* orthorhombic zinc germanium nitride [Pna21], W_Zn center, 1 in 8: HISS (remark: doubtful: the moment doesn't fit the electron count, so bands are partly filled on this k-mesh) theoretical width of the largest electronic gap close to E_F 2.608 eV, theoretical energy separation between the highest filled and lowest empty states 0.000 eV, total spin magnetic moment of the cell 1.75 Bohr magnetons, largest single-site spin moment (m_max) 0.647 Bohr magnetons [measured: undoped ZnGeN2 (beta-NaFeO2-type orthorhombic, Pna21): band gap 3.4 eV (powder, UV-vis diffuse reflectance)]